PBE+D3(BJ) predicts that PtVS₂Se₂ (#164) has a total magnetic moment per atom of 0.2 μ_B/atom.
DFT (PBEsol) gives NiCo₂Fe (#123) a total magnetic moment per atom of 1.6 μ_B/atom.
DFT (r2SCAN) predicts that CoRb₂F₅ (#12) has a total magnetic moment per atom of 0.0 μ_B/atom.
DFT (r2SCAN) gives RuNaO₂ (#166) (-3% uniaxial strain along [0001]) a total magnetic moment per atom of 0.2 μ_B/atom.
rSCAN predicts that rhombohedral double perovskite IrLaBa₂O₆ has a total magnetic moment per atom of 0.2 μ_B/atom.
DFT (PBEsol) gives Ti₃WO₈ (#21) (-3% biaxial strain in the (010) plane) a total magnetic moment per atom of 0.1 μ_B/atom.
DFT (PBEsol) gives NiS (Fm-3m) a total magnetic moment per atom of 0.0 μ_B/atom.
DFT (PBEsol) predicts that CuAgCo₂ (#160) (+2% biaxial strain in the (0001) plane) has a total magnetic moment per atom of 0.8 μ_B/atom.
DFT (PBE) gives ZnCoOS (#156) (+2.4% biaxial strain in the (0001) plane) a total magnetic moment per atom of 0.7 μ_B/atom.
WC gives Sr2ZrVO6 (P4/mmm) (+3% biaxial strain in the (001) plane) a total magnetic moment per atom of 0.1 μ_B/atom.
DFT (PBEsol) gives NbCrN₂ (#123) (spins alternating (100) planes) a total magnetic moment per atom of 0.0 μ_B/atom.
WC gives Ru₂GdGe₂ (#139) a total magnetic moment per atom of 1.4 μ_B/atom. Experimentally, Ru2GdGe2 (I4/mmm) has a saturation moment per atom of 1.4 μB (in a saturating field, 2 K, vibrating-sample magnetometry).